Simulation summary

lanthanum tin sulfide (La5Sn3S) in #193; r2SCAN meta-GGA; volume 31.6 Å³/atom
barium copper manganese chloride (BaCu2MnCl8) in #12; r2SCAN+U+rVV10; volume 25.4 Å³/atom
lithium lanthanum hafnium nitride (LiLaHf2N4) in #63; r2SCAN meta-GGA; volume 12.3 Å³/atom
MnLi3SbO6 in #5; r2SCAN+U; volume 9.9 Å³/atom
C22H20N2O18U2 in P-1; r2SCAN+rVV10; volume 9.9 Å³/atom
rubidium yttrium actinium oxide (Rb4YAc3O8) in #166; r2SCAN meta-GGA; volume 20.3 Å³/atom
intermetallic Zr6Co2Ru in #71; r2SCAN meta-GGA; volume 18.9 Å³/atom
barium magnesium gallium germanide (Ba2Mg3GaGe4) in #115; r2SCAN meta-GGA; volume 24.2 Å³/atom
C19H15ClN2O in #2; r2SCAN+rVV10; volume 9.8 Å³/atom
C5H10N2S5 in #2; r2SCAN+rVV10; volume 11.8 Å³/atom; vs experiment: volume 12.41 Å³/atom (293 K, diffraction)
protactinium neptunium oxide (PaNp2O6) in #71; r2SCAN+U; volume 13.6 Å³/atom
cobalt nickel germanide (CoNi3Ge4) in #6; r2SCAN meta-GGA; volume 13.2 Å³/atom
intermetallic Ba10SrCa6 in #12; r2SCAN meta-GGA; volume 58.5 Å³/atom
intermetallic Sr2Mg5Zn4 in #12; r2SCAN meta-GGA; volume 25.0 Å³/atom
C10H16N4O9Pb in #2; r2SCAN+rVV10; volume 9.3 Å³/atom
Zr3HfC2Sb2 in #156; r2SCAN meta-GGA; volume 17.9 Å³/atom
KMo3S3 in P63/m; r2SCAN meta-GGA; volume 21.5 Å³/atom
NiPt3Ga in Cmcm; r2SCAN meta-GGA; volume 14.1 Å³/atom
inverse Heusler RuFe2Si; r2SCAN meta-GGA; volume 12.0 Å³/atom
cerium palladium germanide (CePd2Ge) in #62; r2SCAN meta-GGA; volume 19.4 Å³/atom
calcium chromium oxide (Ca5Cr3O12) in #62; r2SCAN+U; volume 13.8 Å³/atom
cesium yttrium scandium telluride (Cs3YSc2Te6) in #12; r2SCAN+rVV10; volume 36.6 Å³/atom
intermetallic MnPd5Au6 in #65; r2SCAN meta-GGA; volume 16.2 Å³/atom
GdLu7O12 in I212121; r2SCAN meta-GGA; volume 14.1 Å³/atom